* CaF2 in Fm-3m, Nb substituting for Ca, 5% Nb: r²SCAN (remark: doubtful: a missing or small moment may come from starting with too little spin, or none) net spin moment of the cell 1 μB, largest spin moment on one atom 0.662 μB
* Pt2Ni2Cu5Al in C2: HSE (remark: doubtful: it includes the strain energy of another functional's geometry) formation energy -0.22 eV per atom
* Ta4Rh3 in P6/mmm: r²SCAN (remark: doubtful: the average over energy may be far from the value at the Fermi level itself, and can even change the other way) density of states within about 0.4 eV of the Fermi level 0.723 states/eV per atom
* TaPd2 in Immm: HISS+SOC calculated band gap 0.00 eV
* SrAg2InGa(010) surface in Imm2, 8.9 Å film: r²SCAN+SOC (remark: doubtful) density of states within about 0.2 eV of the Fermi level 0.359 states/eV per atom
* CuCd2InSe4 in Cm: HSE calculated band gap 0.68 eV; vs measured: CuCd2InSe4 (alloy, F-43m): band gap = 1.05 eV
* ordered In0.8Al0.2As(100) surface in I-4, 19.0 Å film: N12-SX electron affinity 3.29 eV
* Hf3S3Se2Te in P3m1, Br(Te) center, 1 in 4: r²SCAN+D3(BJ) density of states within about 0.4 eV of the Fermi level 0.236 states/eV per atom
* V6RuPd in Pm-3, neutral vanadium-on-ruthenium antisite, 32-atom cell, from the pure elements: DFT-LDA (remark: doubtful: it includes the strain energy of another functional's geometry) formation energy 0.97 eV
* ordered Ta0.8125Nb0.1875 in Amm2, v(Ta)^× center (site 5 of 7), 32-atom cell: r²SCAN mean outward shift of the defect site's first shell of neighbours -0.165 Å, largest shift of a host atom 0.179 Å
* Tl2MnBrCl5 in I4mm: PET-OMat-S (machine-learned potential) formation energy -1.14 eV per atom
* ordered Hf0.5Ti0.5W7 in Cmmm, v(W)^× center (site 2 of 6), 32-atom cell, from the pure elements: HSE (remark: doubtful: it includes the strain energy of another functional's geometry) formation energy 4.87 eV